First-principles data

CoNiCuAl3 (Cmcm, orthorhombic), at p = 9 GPa by r2SCAN+rVV10 => electronic density of states near the Fermi level (within about 0.4 eV) 0.443 states/eV per atom
W3C (Pnma), -1.6% biaxial strain in the (010) plane by LDA => theoretical energy band gap 0.0 eV
Mg3ZnS3Se (Pmm2, orthorhombic), (001)-plane biaxial strain: -3% by PET-MAD-S 1.6 (machine-learned potential) => cell volume per atom 22 Å³ per atom
In2Ga2SSe3 (P3m1, trigonal), (0001)-plane biaxial strain: -3% by PBE+D3(BJ) => cell volume per atom 25 Å³ per atom
Ag2GaAlO4 (C2/m, monoclinic) by rSCAN => theoretical energy band gap 0.8 eV
CdHgTe2 (P3m1), +2.4% uniaxial strain along [1-100], other dimensions held by Stillinger-Weber (force field) => strain energy Es 3.975 meV per atom, uniaxial tensile stress (negative in compression) 1.536 GPa
LaAgOS (P3m1) by HSE06 => theoretical minimum direct energy gap 1.110 eV
CsCl-type ruthenium monoaluminide by SevenNet-l3i5 (machine-learned potential) => cell volume per atom 14 Å³ per atom; vs experiment: volume = 13.39 Å³/atom (diffraction)
Ca3InNiO6 (R-3c, rhombohedral) by PBE+U => net spin moment 0.1 μ_B/atom
AgLiMnS2 (I-4m2, tetragonal) by LDA (remark: not the ground state) => cell volume per atom 16 Å³ per atom
CsCl-type ruthenium monosilicide (Pm-3m, cubic) by BLYP (remark: doubtful) => electronic density of states near the Fermi level (within about 0.2 eV) 0.141 states/eV per atom
ordered In0.5Ga0.5Se (P-6m2, hexagonal) by PBEsol+D3(BJ) => hole effective mass mh* harmonically averaged over directions 0.192 m_e
FeIrMn2 (Fm-3m, cubic), -0.5% uniaxial deformation along [001] by MS2 => net spin moment 1.8 μ_B/atom
spinel ZnIn2O4 (Fd-3m), -1% uniaxial strain along [111] by PBE => cell volume per atom 13 Å³ per atom
1T-PtSe2 (P-3m1) by PBE+D3(BJ) => bulk modulus K 70 GPa
CdHg4S5 (I-4m2) by MACE-MPA-0+D3(BJ) (machine-learned potential) => E_f -0.3 eV per atom